Calculated properties

HSE06 gives a neutral vacant selenium site (site 1 of 3) in a sheet of ordered MoSe1.75S0.25 (periodic cell with 36 atoms) (remark: doubtful) an electron affinity of 4.11 eV.
r2SCAN+rVV10 predicts that MoNbSSe3 (P3m1) has a density of states within about 0.4 eV of the Fermi level of 0.367 states/eV per atom.
vdW-DF-C09 predicts that a sheet of MoNbS4 (C2/m) (1L nanosheet) has a formation energy of -1.16 eV per atom.
PBEsol gives a (11-20) slab of CuPt-type GaAs0.5Sb0.5 (6.2 Å slab) (remark: doubtful) a density of states within about 0.2 eV of the Fermi level of 0.070 states/eV per atom.
PBEsol predicts that the (111) surface of NiSi2 (Fm-3m) (12.4 Å film) has a surface energy of 1.20 J/m².
HSE06+D3(BJ)-ATM gives ordered InGaSb0.5As0.5Bi (R3m) a calculated band gap of 0.00 eV.
LDA gives a (100) slab of Co2C (Pnnm) (8.6 Å slab) (remark: doubtful: it includes the strain energy of another functional's geometry) a surface energy of 2.97 J/m².
LDA gives a (11-20) slab of ordered InP0.5Sb0.5 (P3m1) (6.5 Å slab) an electron affinity of 4.65 eV.
PBEsol predicts that Al2B3As4P (Cm) has a density of 4.199 g/cm³, a mean distance to the nearest neighbour of 2.126 Å, a lattice constant a of 12.04 Å, a lattice constant b of 3.547 Å, a lattice constant c of 8.856 Å and a β of the conventional cell of 119.3 °.
PBE predicts that a sheet of 3R-TaS2 (thickness of 3 layers) has a work function of 6.05 eV. Experimentally, TaS2 (P63/mmc) has a work function of 5.6 eV.
PBEsol gives Si substituting for B in a sheet of BSb (1 in 16) an ionization potential of 4.69 eV.
PBEsol gives a (010) slab of TeO2 (P212121) (7.4 Å slab) a surface energy of 0.36 J/m².